Calculated properties

formula & space group & theory & remark & result & experiment \\
\hline
ilmenite NaSbO$_3$ & - & DFT-r2SCAN & - & a-axis lattice thermal conductivity at 300 K (r2SCAN, phonon BTE) 11.90 W m⁻¹ K⁻¹; BTE-calculated b-direction phonon thermal conductivity κ$_{ph}$ at 300 K in r2SCAN 11.90 W m⁻¹ K⁻¹; lattice thermal conductivity along the c axis at 300 K (BTE, r2SCAN) 3.09 W m⁻¹ K⁻¹; phonon mean free path at 50% cumulative lattice thermal conductivity at 300 K (BTE, r2SCAN) 40.8 nm; mean κ$_{lat}$ at 300 K with no phonon–isotope scattering (r2SCAN phonon BTE) 8.99 W m⁻¹ K⁻¹; 4-phonon to total scattering rate ratio for heat-carrying modes (phonon BTE, r2SCAN, 300 K) 7.5 % & - \\
AgGa$_5$Te$_8$ & P-42m, tetragonal & r2SCAN+rVV10 & - & a-axis lattice thermal conductivity at 300 K (r2SCAN, phonon BTE) 3.43 W m⁻¹ K⁻¹; BTE-calculated b-direction phonon thermal conductivity κ$_{ph}$ at 300 K in r2SCAN 3.43 W m⁻¹ K⁻¹; lattice thermal conductivity along the c axis at 300 K (BTE, r2SCAN) 1.24 W m⁻¹ K⁻¹; phonon mean free path at 50% cumulative lattice thermal conductivity at 300 K (BTE, r2SCAN) 38.7 nm; mean κ$_{lat}$ at 300 K with no phonon–isotope scattering (r2SCAN phonon BTE) 2.74 W m⁻¹ K⁻¹; 4-phonon to total scattering rate ratio for heat-carrying modes (phonon BTE, r2SCAN, 300 K) 12.3 % & AgGa5Te8 (I41/a): thermal conductivity 0.54 W/(m K) (polycrystal, 295 K, laser flash) \\
Li$_4$TiS$_4$ & I-42m, tetragonal & DFT-r2SCAN & - & a-axis lattice thermal conductivity at 300 K (r2SCAN, phonon BTE) 4.12 W m⁻¹ K⁻¹; BTE-calculated b-direction phonon thermal conductivity κ$_{ph}$ at 300 K in r2SCAN 4.12 W m⁻¹ K⁻¹; lattice thermal conductivity along the c axis at 300 K (BTE, r2SCAN) 2.59 W m⁻¹ K⁻¹; phonon mean free path at 50% cumulative lattice thermal conductivity at 300 K (BTE, r2SCAN) 34.6 nm; mean κ$_{lat}$ at 300 K with no phonon–isotope scattering (r2SCAN phonon BTE) 3.65 W m⁻¹ K⁻¹; 4-phonon to total scattering rate ratio for heat-carrying modes (phonon BTE, r2SCAN, 300 K) 18.2 % & - \\
Zn2In2S5 & R3m & r2SCAN+rVV10 & - & a-axis lattice thermal conductivity at 300 K (r2SCAN, phonon BTE) 4.25 W m⁻¹ K⁻¹; BTE-calculated b-direction phonon thermal conductivity κ$_{ph}$ at 300 K in r2SCAN 4.25 W m⁻¹ K⁻¹; lattice thermal conductivity along the c axis at 300 K (BTE, r2SCAN) 1.88 W m⁻¹ K⁻¹; phonon mean free path at 50% cumulative lattice thermal conductivity at 300 K (BTE, r2SCAN) 28.9 nm; mean κ$_{lat}$ at 300 K with no phonon–isotope scattering (r2SCAN phonon BTE) 3.51 W m⁻¹ K⁻¹; 4-phonon to total scattering rate ratio for heat-carrying modes (phonon BTE, r2SCAN, 300 K) 12.2 % & - \\
SrGa$_2$As$_2$ & P2/m, monoclinic & DFT-r2SCAN & - & a-axis lattice thermal conductivity at 300 K (r2SCAN, phonon BTE) 4.35 W m⁻¹ K⁻¹; BTE-calculated b-direction phonon thermal conductivity κ$_{ph}$ at 300 K in r2SCAN 5.77 W m⁻¹ K⁻¹; lattice thermal conductivity along the c axis at 300 K (BTE, r2SCAN) 3.87 W m⁻¹ K⁻¹; phonon mean free path at 50% cumulative lattice thermal conductivity at 300 K (BTE, r2SCAN) 35.9 nm; mean κ$_{lat}$ at 300 K with no phonon–isotope scattering (r2SCAN phonon BTE) 4.72 W m⁻¹ K⁻¹; 4-phonon to total scattering rate ratio for heat-carrying modes (phonon BTE, r2SCAN, 300 K) 5.2 % & - \\
Ag$_2$InGaS$_4$ & I-4, tetragonal & r2SCAN+rVV10 & - & a-axis lattice thermal conductivity at 300 K (r2SCAN, phonon BTE) 0.72 W m⁻¹ K⁻¹; BTE-calculated b-direction phonon thermal conductivity κ$_{ph}$ at 300 K in r2SCAN 0.72 W m⁻¹ K⁻¹; lattice thermal conductivity along the c axis at 300 K (BTE, r2SCAN) 0.60 W m⁻¹ K⁻¹; phonon mean free path at 50% cumulative lattice thermal conductivity at 300 K (BTE, r2SCAN) 5.6 nm; mean κ$_{lat}$ at 300 K with no phonon–isotope scattering (r2SCAN phonon BTE) 0.68 W m⁻¹ K⁻¹; 4-phonon to total scattering rate ratio for heat-carrying modes (phonon BTE, r2SCAN, 300 K) 37.4 % & - \\
CdSbP & C2, monoclinic & r2SCAN+rVV10 & - & a-axis lattice thermal conductivity at 300 K (r2SCAN, phonon BTE) 3.30 W m⁻¹ K⁻¹; BTE-calculated b-direction phonon thermal conductivity κ$_{ph}$ at 300 K in r2SCAN 2.16 W m⁻¹ K⁻¹; lattice thermal conductivity along the c axis at 300 K (BTE, r2SCAN) 2.46 W m⁻¹ K⁻¹; phonon mean free path at 50% cumulative lattice thermal conductivity at 300 K (BTE, r2SCAN) 55.6 nm; mean κ$_{lat}$ at 300 K with no phonon–isotope scattering (r2SCAN phonon BTE) 2.59 W m⁻¹ K⁻¹; 4-phonon to total scattering rate ratio for heat-carrying modes (phonon BTE, r2SCAN, 300 K) 10.0 % & - \\
AgCu$_2$SbS$_4$ & I-42m, tetragonal & DFT-r2SCAN & without scattering by electrons & a-axis lattice thermal conductivity at 300 K (r2SCAN, phonon BTE) 1.63 W m⁻¹ K⁻¹; BTE-calculated b-direction phonon thermal conductivity κ$_{ph}$ at 300 K in r2SCAN 1.63 W m⁻¹ K⁻¹; lattice thermal conductivity along the c axis at 300 K (BTE, r2SCAN) 1.30 W m⁻¹ K⁻¹; mean κ$_{lat}$ at 300 K with no phonon–isotope scattering (r2SCAN phonon BTE) 1.52 W m⁻¹ K⁻¹; lattice thermal conductivity along the most conductive direction at 300 K (BTE, r2SCAN) 1.63 W m⁻¹ K⁻¹ & - \\
BaZnAsF & P4/nmm & DFT-r2SCAN & - & a-axis lattice thermal conductivity at 300 K (r2SCAN, phonon BTE) 4.61 W m⁻¹ K⁻¹; BTE-calculated b-direction phonon thermal conductivity κ$_{ph}$ at 300 K in r2SCAN 4.61 W m⁻¹ K⁻¹; lattice thermal conductivity along the c axis at 300 K (BTE, r2SCAN) 3.16 W m⁻¹ K⁻¹; phonon mean free path at 50% cumulative lattice thermal conductivity at 300 K (BTE, r2SCAN) 23.5 nm; mean κ$_{lat}$ at 300 K with no phonon–isotope scattering (r2SCAN phonon BTE) 4.15 W m⁻¹ K⁻¹; 4-phonon to total scattering rate ratio for heat-carrying modes (phonon BTE, r2SCAN, 300 K) 7.1 % & - \\
ZnAlSbTe & R3m, rhombohedral & DFT-r2SCAN & - & a-axis lattice thermal conductivity at 300 K (r2SCAN, phonon BTE) 16.03 W m⁻¹ K⁻¹; BTE-calculated b-direction phonon thermal conductivity κ$_{ph}$ at 300 K in r2SCAN 16.03 W m⁻¹ K⁻¹; lattice thermal conductivity along the c axis at 300 K (BTE, r2SCAN) 14.41 W m⁻¹ K⁻¹; phonon mean free path at 50% cumulative lattice thermal conductivity at 300 K (BTE, r2SCAN) 91.7 nm; mean κ$_{lat}$ at 300 K with no phonon–isotope scattering (r2SCAN phonon BTE) 16.10 W m⁻¹ K⁻¹; 4-phonon to total scattering rate ratio for heat-carrying modes (phonon BTE, r2SCAN, 300 K) 15.1 % & - \\
2H delafossite AgCoO$_2$ & - & DFT-r2SCAN & - & a-axis lattice thermal conductivity at 300 K (r2SCAN, phonon BTE) 93.09 W m⁻¹ K⁻¹; BTE-calculated b-direction phonon thermal conductivity κ$_{ph}$ at 300 K in r2SCAN 93.09 W m⁻¹ K⁻¹; lattice thermal conductivity along the c axis at 300 K (BTE, r2SCAN) 38.09 W m⁻¹ K⁻¹; phonon mean free path at 50% cumulative lattice thermal conductivity at 300 K (BTE, r2SCAN) 95.9 nm; mean κ$_{lat}$ at 300 K with no phonon–isotope scattering (r2SCAN phonon BTE) 75.96 W m⁻¹ K⁻¹; 4-phonon to total scattering rate ratio for heat-carrying modes (phonon BTE, r2SCAN, 300 K) 8.9 % & - \\
EuGd3S4 & Pmmm & DFT-r2SCAN & without scattering by electrons or spins; metallic, and in good metals electrons carry most of the heat; the lattice part leaves out scattering by electrons, so may be too high & a-axis lattice thermal conductivity at 300 K (r2SCAN, phonon BTE) 60.26 W m⁻¹ K⁻¹; BTE-calculated b-direction phonon thermal conductivity κ$_{ph}$ at 300 K in r2SCAN 58.51 W m⁻¹ K⁻¹; lattice thermal conductivity along the c axis at 300 K (BTE, r2SCAN) 53.68 W m⁻¹ K⁻¹; mean κ$_{lat}$ at 300 K with no phonon–isotope scattering (r2SCAN phonon BTE) 63.00 W m⁻¹ K⁻¹; lattice thermal conductivity along the most conductive direction at 300 K (BTE, r2SCAN) 60.26 W m⁻¹ K⁻¹ & - \\